Calculated properties

With LDA, we obtain for Li2H2OS (Pm) a volume of 10.1 Å³ per atom.
With PBE+D3(BJ), we obtain for SbB5N6 (Amm2) a volume of 10.5 Å³ per atom.
Calculations on TaNbNi₂Al₄ intermetallic (Cm) with PBEsol yield a volume of 14.4 Å³ per atom.
With SevenNet-0+D3(BJ) (machine-learned potential), we obtain for Cl1 Hg3 O4 P1 (P2₁3) a volume of 16.4 Å³ per atom. Experiment gives it a volume of 15.83 Å³/atom (diffraction).
Calculations on TiSi (Cmmm) (-0.8% biaxial strain in the (010) plane) with PBE yield a volume of 14.5 Å³ per atom.
With GFN1-xTB (tight binding), we obtain for Al5 As1 P4 (I4̄) (under biaxial strain of -2% in the (001) plane) a volume of 21.0 Å³ per atom.
With PET-MAD-S 1.6+D3(BJ) (machine-learned potential), we obtain for S1 Se1 W1 (R3m) (pressurized to 1 GPa) a volume of 18.7 Å³ per atom.
With LDA, we obtain for As1 Br1 Cd2 (P6̄m2) a volume of 23.9 Å³ per atom.